DFT results

PET-MAD-S 1.6+D3(BJ) (machine-learned potential) predicts that InSc2N3 in P-3m1, trigonal has a formation enthalpy of -1.54 eV per atom.

As measured, PtMn (P4/mmm) has an ordered moment of 4.3 μB (tetragonal, for Mn, 290 K). r²SCAN gives CuAu-I-type PtMn a DOS near E_F (about ±0.4 eV) of 0.334 states/eV per atom and a largest atomic spin magnetic moment of 4.030 μB.

PBEsol gives CaZn2 in Imma, orthorhombic an average volume per atom of 20.1 Å³ per atom.

PBEsol gives Pb6SeTe5 in P2/m, monoclinic a d_min(Se–first shell) of 3.096 angstrom and a first-shell Se bond distance (max.) of 3.105 angstrom.

SevenNet-0 (machine-learned potential) predicts that RbLiTa2O6 in Amm2 has a formation enthalpy of -2.62 eV per atom.

PBEsol gives LuScAl2O6 in I-42m, tetragonal a formation enthalpy of -3.23 eV per atom.

PBE predicts that GeSi13 in Cm has an electron effective mass m* of 0.26 m_e.

r²SCAN+D3(BJ) gives TiMo3S8 in P-6m2, hexagonal (under biaxial strain of -3% in the (0001) plane) (remark: doubtful: the average over energy may be far from the value at the Fermi level itself, and can even change the other way) a DOS near E_F (about ±0.4 eV) of 0.114 states/eV per atom.

PBEsol predicts that PbCaH4 in Pmn21 has a DOS near E_F (about ±0.4 eV) of 0.038 states/eV per atom, a G_Hill of 17.71 GPa, a Young's modulus (Voigt–Reuss–Hill average) of 46.29 GPa, a Poisson's ratio (Voigt–Reuss–Hill average) of 0.307, a polycrystalline longitudinal sound velocity of 3.363 km s⁻¹ and a transverse acoustic velocity v_T in polycrystalline form of 1.775 km s⁻¹.

In experiments on CdTe (F-43m), the bulk modulus is 43.7 GPa. PET-MAD-S 1.6 (machine-learned potential) gives CdTe in P6_422, hexagonal a bulk modulus B of 43 GPa.

GFN1-xTB (tight binding) gives WSSe in P-3m1, trigonal (under biaxial strain of -1% in the (0001) plane) an average volume per atom of 17.6 Å³ per atom.

PW91 predicts that MnSnTa2O8 in C2/m (+2.4% biaxial strain in the (100) plane) has a magnetic moment of 0.42 μB per atom.

revPBE predicts that SiPb in Fm-3m, cubic has a Fermi-level density of states of 0.619 states/eV per atom and an average band velocity magnitude at E_F of 13.13 10⁵ m/s.

PBEsol gives ordered Cd0.5Zn0.5Te in P3m1, trigonal (+1.5% axial strain along [11-20] at fixed cross-section) (remark: without LO-TO splitting) a highest optical phonon frequency at Γ of 173 cm⁻¹.

r²SCAN gives Ga2AlAs2Sb in Imm2, orthorhombic (-2.25% axial strain along [100] at fixed cross-section) a calculated direct gap E_g,dir of 0.806 eV.

PBE gives GeSi3O8 in C2/m (+1% biaxial strain in the (100) plane) a harmonic mean of the directional hole effective masses of 1.306 m_e.

r²SCAN0 gives MgSnTa2O8 in Amm2, orthorhombic (under biaxial strain of -0.5% in the (010) plane) a calculated band gap of 4.66 eV.

HSE06@PBE gives LuF3 in P-3m1, trigonal (under 12 GPa pressure) a calculated band gap of 10.11 eV.

PBE predicts that Sn2CGe in P63mc has a formation enthalpy of 0.65 eV per atom.

MACE-MPA-0 (machine-learned potential) gives Li2ZrWO6 in R3, rhombohedral (under biaxial strain of -1.5% in the (0001) plane) a strain energy of 3.429 meV per atom and an average in-plane normal stress (+ tensile, − compressive) of -3.288 GPa.

r²SCAN predicts that zinc-blende GaSb in F-43m, cubic (under biaxial strain of +2.4% in the (110) plane) has a strain energy of 11.16 meV per atom and an average in-plane normal stress (+ tensile, − compressive) of 2.549 GPa.

MACE-MPA-0 (machine-learned potential) predicts that CrFeB8 in P2/m, monoclinic (under biaxial strain of -2.4% in the (001) plane) has an average volume per atom of 7.0 Å³ per atom.

PBE predicts that MgCuSe2 in P3m1 has a ρ of 4.279 g cm⁻³, a mean nearest-neighbor separation of 2.458 angstrom, a lattice constant a of 4.031 angstrom, a unit-cell parameter c of 6.778 angstrom and an average distance from the Cu site to its 4 nearest neighbors of 2.437 angstrom.

MACE-MPA-0 (machine-learned potential) gives VHfCN in P4/mmm, tetragonal (under biaxial strain of -2% in the (001) plane) an average volume per atom of 10.4 Å³ per atom.

When WMoS4 (alloy, P63/mmc) at ambient pressure is measured, the band gap is 1.4 eV (photoluminescence at ambient conditions). PBE+D3(BJ) gives WMoS4 in C2/m (at 3 GPa) a calculated band gap of 0.62 eV.

rSCAN gives BaCl2 in Pnma, orthorhombic (under biaxial strain of -0.75% in the (100) plane) an electron effective mass m* of 0.66 m_e.

PBEsol predicts that MoCrB8 in C2/m, monoclinic (uniaxial strain ∥ [010]: -0.8%) has an average volume per atom of 7.8 Å³ per atom.

r²SCAN predicts that rhombohedral Al4C3 (biaxially strained by +4.5% in the (0001) plane, cell otherwise fixed) has a harmonic mean of the directional hole effective masses of 0.643 m_e.

r²SCAN gives NbMo3N4 in P-6m2 (-2% biaxial strain in the (10-10) plane) an average volume per atom of 10.0 Å³ per atom.

r²SCAN gives ZrSn3O8 in P2, monoclinic an average volume per atom of 12.0 Å³ per atom.

PBEsol predicts that PdNiSi in P-62m, hexagonal has an average volume per atom of 12.3 Å³ per atom.

Measurements on InAsO4 (phase not stated) find a formation enthalpy of -233.8 kcal/mol (298 K). PBE predicts that InAsO4 in P3_121, trigonal (remark: doubtful: it includes the strain energy of another functional's geometry) has a formation enthalpy of -1.17 eV per atom.